## Fe3N in P6322
RPBE results
density of states within about 0.2 eV of the Fermi level: 0.756 states/eV per atom
spin polarisation near the Fermi level: -50.52 %
largest spin moment on one atom: 2.127 μB
measured: ordered moment = 2.2 μB (powder, for Fe, 4.2 K, time-of-flight neutron diffraction)

## γ-molybdenum monocarbide in P$\bar{6}$m2, no. 187
PET-OMAD-S (machine-learned potential) results
remark: without LO-TO splitting
highest zone-center phonon frequency: 589 cm⁻¹

## LiNbS$_{3}$ in R$\bar{3}$, no. 148, uniaxial [1$\bar{1}$00] strain of -1.5%
GGA-PBEsol results
volume: 19 Å³ per atom

## TiTaCoAl in Pmmm, +2.25% shear strain between [001] and [100]
GGA-PBE results
mean distance to the nearest neighbour: 2.689 Å
shortest distance from Ti to its first shell of neighbours: 2.689 Å
longest distance from Ti to its first shell of neighbours: 2.876 Å

## ordered MgGe$_{0.5}$Si$_{0.5}$N$_{2}$ in Pc, no. 7, uniaxial [100] strain of +1.2%
GGA-PBEsol results
volume: 11 Å³ per atom

## Cs1 F6 Rb2 Sc1 in I4/m, +1.2% isotropic strain within the (110) plane
LAK results
calculated band gap: 6.4 eV

## Co$_{3}$Ni$_{3}$Cu$_{2}$ in Pmm2, no. 25, (100) biaxial strain, ε$_{∥}$ = +2%, ε$_{⊥}$ = 0
PET-OMat-S (machine-learned potential) results
energy relative to the unstrained cell: 10.99 meV/atom
mean in-plane stress, positive in tension: 7.582 GPa

## AlNbO4 in Pnc2
MACE-MPA-0 (machine-learned potential) results
lowest optical phonon at the zone centre (negative if imaginary): 124.7 cm⁻¹

## Sn$_{4}$ZrSe$_{10}$ in P$\bar{3}$m1, no. 164
r2SCAN+rVV10 results
calculated smallest direct gap: 1.035 eV

## rhombohedral BiAlO3 in R3c
vdW-DF2 results
hole mass (harmonic mean over directions): 1.549 m_e

## Ba$_{2}$Sr$_{2}$Mn$_{3}$F$_{14}$ in P$\bar{6}$2m, no. 189
PBE+U results
largest spin moment on one atom: 4.670 μB

## Al$_{2}$GaBAs$_{4}$ in P$\bar{4}$2m, no. 111, (001) biaxial strain, ε$_{∥}$ = +2.4%, ε$_{⊥}$ = 0
GFN1-xTB (tight binding) results
energy relative to the unstrained cell: 11.46 meV/atom
mean in-plane stress, positive in tension: 3.583 GPa

## ordered Hf$_{0.25}$Zr$_{0.25}$Ti$_{0.5}$O$_{2}$ in Pm, no. 6
GGA-PBE results
remark: doubtful
hole mass (harmonic mean over directions): 2.748 m_e

## ordered MgPbSe$_{1.5}$Te$_{0.5}$ in P3m1, no. 156
LDA results
remark: doubtful: it includes the strain energy of another functional's geometry
formation energy: -0.6 eV per atom

## KCrAsO$_{4}$ in Pna2$_{1}$, no. 33
PBE+U results
lattice constant a: 8.804 Å
lattice constant b: 9.447 Å
lattice constant c: 5.512 Å

## rutile copper(II) fluoride in P4$_{2}$/mnm, no. 136
GGA-PBEsol results
volume: 11 Å³ per atom
measured: CuF2 (P21/c): volume = 11.57 Å³/atom (diffraction)